First-principles data

Compound, Symmetry, Case, Method, Remark, Result, experiment
hexagonal barium monosulfide, P6_3/mmc, under +2.25% shear between [0001] and [11-20], PET-OMat-S (machine-learned potential), -, ΔE vs. the undeformed cell 1.122 meV atom⁻¹; shear stress 0.486 GPa, -
rhombohedral HfLa2MgO6, R3, keeping the MgY2HfO6 lattice, HSE06, -, threshold energy for strong absorption (10 per micrometer) 6.743 eV; optical reflectance for 589 nm light 12.47 %; refractive index n (λ = 589 nm) 2.092; imaginary part of the refractive index at 589 nm 0.000; refractive index n (λ = 193 nm) 2.751; imaginary part of the refractive index at 193 nm 0.003, -
orthorhombic LiNi3, Pmm2, -, LDA, -, ΔEf 0.00 eV atom⁻¹, -
orthorhombic Li2Pt3Ti, Cmmm, keeping the TiPt3Au2 lattice, LDA, -, density of states within about 0.2 eV of the Fermi energy 0.444 states/eV per atom, -
monoclinic MnLiI4, P2/m, -, PBEsol+SOC, -, total magnetic moment per atom 0.68 Bohr magnetons per atom, -
triclinic Cu3As2O8, P-1, "ε_[100] = -2.25%, uniaxial", r2SCAN, not the ground state, volume 11.8 Å³/atom, unstrained Cu3As2O8 (P21/c): volume = 11.89 Å³/atom (diffraction)
cubic BiAgSr2, Fm-3m, -, r2SCAN, -, energy relative to the P4/mmm (form 1) phase -124.2 meV atom⁻¹, -
tetragonal NbMo4, I4/m, -, PET-OMat-S (machine-learned potential), -, K0 234 GPa, -
tetragonal ScGeTaO6, P4_2nm, -, SevenNet-0 (machine-learned potential), -, volume 11.3 Å³/atom, -
orthorhombic bismuth oxysulphide, Pnnm, -, HSE06, -, calculated smallest valence-to-conduction band gap at the same k-point 2.094 eV, -
trigonal Fe2NbSr3S9, P-3m1, -, HSE06, -, density of states within about 0.4 eV of the Fermi energy 0.265 states/eV per atom; spin polarisation near the Fermi level -1.58 %; maximum spin magnetic moment on a single atom 3.891 μB, -
cubic AlCo7, Fm-3m, +2.25% biaxial strain parallel to (001), AM05, -, total magnetic moment per atom 1.14 Bohr magnetons per atom, -